PBEsol gives H-type La2Si2O7 ([010] axis strained uniaxially by +1.6%) a minimum optical phonon frequency ω_min at the Γ point (imaginary modes negative) of 44.79 1/cm, an ε_∞ (isotropic average) of 3.737 and a polarization-averaged long-wavelength refractive index of 1.933. Measurements on unstrained La2Si2O7 (phase not stated) find a refractive index of 1.752 (at 589 nm, least principal value).
r2SCAN+D3(BJ) gives rhombohedral Li2Cu2Pd in No. 166 an electronic DOS in a window of about ±0.2 eV centered on the Fermi energy of 0.244 states/eV per atom.
AM05 predicts that orthorhombic Al4Ir3Co2 in No. 47 (up-up-down magnetic order) (remark: doubtful) has a total energy relative to the calculation initialised with parallel magnetic moments of 39.67 meV per Co atom.
PBEsol predicts that monoclinic CrRbTe2 in No. 15 (remark: doubtful: it relaxed to a cell whose proportions differ from the given one's by over 8%) has a maximum atom-resolved spin moment of 2.090 Bohr magnetons.
MACE-MPA-0 (machine-learned potential) predicts that tetragonal PbLi2MgS4 in No. 121 has a G_VRH of 15.77 GPa, an aggregate Young's modulus Y (VRH) of 41.39 GPa, an elastic modulus C11 of 50.79 GPa, an elastic modulus C12 of 35.19 GPa, an elastic modulus C13 of 29.31 GPa and an elastic modulus C33 of 44.57 GPa.
MACE-MPA-0 (machine-learned potential) predicts that orthorhombic RhPdBaGe2 in No. 22 (F222 ordering) (remark: doubtful) has a relative energy vs. I-4m2 ordering of -13.25 meV/atom.
PET-OMat-S (machine-learned potential) predicts that RbTlIn2Cl4 in P2/m has a volume of 35 Å3/atom.
WC predicts that RhCo7 in Fm-3m has a net magnetization of 1.6 μB per atom.
LDA (VWN) gives ReO3-type FeF3 in No. 221 (parallel magnetic moments) an electronic DOS in a window of about ±0.4 eV centered on the Fermi energy of 0.455 states/eV per atom, a spin polarization near E_F of -38.82 % and a maximum atom-resolved spin moment of 3.739 Bohr magnetons. Experiment gives FeF3 (pyrochlore, Fd-3m) an ordered moment of 3.32 μB (for Fe, neutron diffraction).
r2SCAN+rVV10 predicts that monoclinic InK3H2F4 in No. 12 has a directional harmonic mean hole mass ⟨1/m_h*⟩⁻¹ of 2.382 m_e.
PBEsol+D3(BJ) gives triclinic C14H12N2O4 in No. 2 (external pressure of 1.5 GPa) (remark: doubtful: the cell's symmetry or starting geometry may have kept it from a lower structure) a theoretical E_g of 2.7 eV.
r2SCAN predicts that monoclinic RuO2 in No. 12 has a Θ_D (elastic) of 466.1 K. Experimentally, RuO2 (P42/mnm) has a Debye temperature of 544 K (single crystal, calorimetric, T^3 term of specific heat down to 2 K).
MACE-MPA-0+D3(BJ) (machine-learned potential) gives HfZr2S6 in C2/m a bulk modulus K of 48 GPa.
HSE06 gives orthorhombic PtSnS4 in No. 74 a theoretical E_g of 1.7 eV.
PBEsol gives In4GaB2P7 in Imm2 (+1% biaxial strain in the (010) plane) an onset energy of strong light absorption (abs. coeff. 10/μm) of 1.968 eV, a reflectance at 589 nm of 40.03 %, a real refractive index (589 nm) of 4.343, an Im(ñ) at 589 nm of 0.649, a real refractive index (193 nm) of 1.211 and an Im(ñ) at 193 nm of 2.563.
r2SCAN gives Co2Pd2Cu3 in Imm2 (-1% uniaxial strain along [100]) a volume of 13 Å3/atom.
r2SCAN predicts that tetragonal ZnHg4SeTe4 in No. 119 (biaxially strained by +1% in the (001) plane) has an a-axis lattice constant of 4.574 Å, a lattice parameter c of 31.63 Å, a mass density of 7.311 g/cm^3, a mean NN distance of 2.755 Å, a shortest Te–X distance (X in the first shell) of 2.689 Å and a longest Te–neighbour distance in the first coordination sphere of 2.843 Å.
r2SCAN predicts that InAl5P2Sb4 in Cm has a directional harmonic mean hole mass ⟨1/m_h*⟩⁻¹ of 0.213 m_e.
MS-B86bl gives Mg2Zn2SSe3 in P-421m an onset energy of strong light absorption (abs. coeff. 10/μm) of 3.555 eV, a reflectance at 589 nm of 18.31 %, a real refractive index (589 nm) of 2.496, an Im(ñ) at 589 nm of 0.000, a real refractive index (193 nm) of 2.198 and an Im(ñ) at 193 nm of 1.820.
optPBE-vdW gives hexagonal NiAuS2 in No. 194 (remark: doubtful: it includes the strain energy of another functional's geometry) a ΔH_f of -0.3 eV/atom.
HSE06 predicts that ScAgCu2F8 in I-4 (+3.6% biaxial strain in the (001) plane, other dimensions held) has a maximum atom-resolved spin moment of 0.852 Bohr magnetons, an energy relative to the unstrained structure of 22.13 meV/atom and a direction-averaged in-plane stress σ_ip (positive for tension) of 7.205 GPa.
AM05 predicts that rhombohedral Mo2Ru3C2N3 in No. 160 (external pressure of 16 GPa) (remark: doubtful: the average over energy may be far from the value at the Fermi level itself, and can even change the other way) has an electronic DOS in a window of about ±0.2 eV centered on the Fermi energy of 0.482 states/eV per atom.
HSE06 predicts that tetragonal ZnCaSiGeN4 in No. 82 (biaxially strained by -1% in the (001) plane) has a volume of 12 Å3/atom.
rev-vdW-DF2 gives Hg3Zn5S6Te2 in P3m1 a theoretical E_g of 0.0 eV.